Simulation summary

LaYO3 [C2/m] | GGA-PBEsol | cell volume per atom 14.7 Å³/atom
lutetium tantalate [P-4m2, #115] | GGA-PBEsol | lowest q = 0 optical phonon frequency ν$_{opt}$ (minus sign if imaginary) -151.2 1/cm | direction-averaged optical dielectric constant 5.984 | n$_{avg}$ (long-wavelength limit, mean over directions) 2.446 | birefringence n$_{∥}$ − n$_{⊥}$ relative to the optic axis -0.267 [observed: LuTaO4 (M'-type fergusonite, P2/a, P2/c): electronic permittivity 4.18 (ceramic, 300 K, infrared reflectivity fit)]
β1-trinickel silicide | revPBE | mean Fermi speed 1.658 10⁵ m/s
Al$_{3}$As$_{2}$In$_{3}$Sb$_{4}$ [P3m1, #156] | r²SCAN | cell length a 4.399 angstrom | lattice constant c 21.50 angstrom | density 4.896 g/cm3 | average distance from each atom to its closest neighbor 2.620 angstrom
cubic potassium hexabromotellurate | GGA-PBE | m$_{e}$* 0.42 m_0
Ge$_{2}$InMnSr$_{2}$ [Pnma, #62] | GGA-PBE | largest atomic spin magnetic moment 3.480 μB
Hf$_{2}$N$_{8}$Ti$_{3}$Zr$_{3}$ [P2/m, #10], (001) in-plane biaxial strain of -1.5% | GGA-PBEsol | calculated electronic band gap 0.00 eV
In$_{4}$SSe$_{2}$Te [P3m1, #156] | PBE+D3(BJ) (remark: doubtful: the gap is so narrow that the bands may be inverted) | m$_{e}$* 0.06 m_0
TiGe [P63/mmc] | PET-MAD-S 1.6 (machine-learned potential) | cell volume per atom 17.9 Å³/atom
Pt2Pd [P-3m1] | GGA-PBEsol | density of states within about 0.2 eV of the Fermi energy 1.798 states/eV per atom | mean Fermi speed 3.596 10⁵ m/s
O$_{8}$Si$_{3}$Sn [C2, #5] | GGA-PBE | cell volume per atom 15.5 Å³/atom
scheelite SrWO4 [I41/a], +2.4% uniaxial strain along [001] | GGA-PBEsol | m$_{e}$* 2.87 m_0
AlGaP$_{2}$ [P-4m2, #115], ε_[110] = -1.5%, uniaxial | LDA | cell volume per atom 19.9 Å³/atom
AgP$_{2}$Ta [R-3m, #166] | TPSS | density of states within about 0.2 eV of the Fermi energy 0.344 states/eV per atom | mean Fermi speed 3.983 10⁵ m/s
anti-K2NiF4-type Ca$_{4}$OSb$_{2}$, (001) in-plane biaxial strain of -0.8% | GGA-PBEsol | calculated electronic band gap 0.78 eV
AlGaInO$_{6}$Y [R3, #146], (0001) in-plane biaxial strain of +0.5% | GGA-PBEsol | cell volume per atom 10.7 Å³/atom
stishovite (silica) [P4$_{2}$/mnm, #136], ε_[110] = +2.4%, uniaxial | GGA-PBE | cell volume per atom 8.2 Å³/atom [observed: unstrained SiO2 (P42/mnm): volume 7.75 Å³/atom (diffraction)]
GeRhSnTe$_{6}$V, atomically thin sheet, +4.8% in-plane biaxial strain | PW91 | largest atomic spin magnetic moment 1.983 μB
Lu2Ge2O5 [P-3m1] | r²SCAN | orientationally averaged effective hole mass (harmonic average) 1.571 m_0
InAl3O6 [R3] | MACE-MPA-0 (machine-learned potential) (remark: without LO-TO splitting) | highest Γ-point phonon frequency 692 1/cm
SnWO5 [Pmm2] | GGA-PBE | m$_{e}$* 0.50 m_0
AlAs$_{6}$Ga$_{3}$In$_{2}$ [P3m1, #156], (0001) in-plane biaxial strain of -0.5% | LDA | strain energy E$_{s}$ 0.540 meV per atom | half-trace of the in-plane stress tensor (compression negative) -0.737 GPa
Se$_{4}$SnZr, atomically thin sheet, +1.5% in-plane biaxial strain | HSE06 (remark: doubtful: the gap is so narrow that the bands may be crossed or inverted) | calculated electronic band gap 0.14 eV
B2 TiRu [Pm-3m], -0.8% biaxial strain in the (110) plane | GGA-PBE (remark: without LO-TO splitting) | highest Γ-point phonon frequency 226 1/cm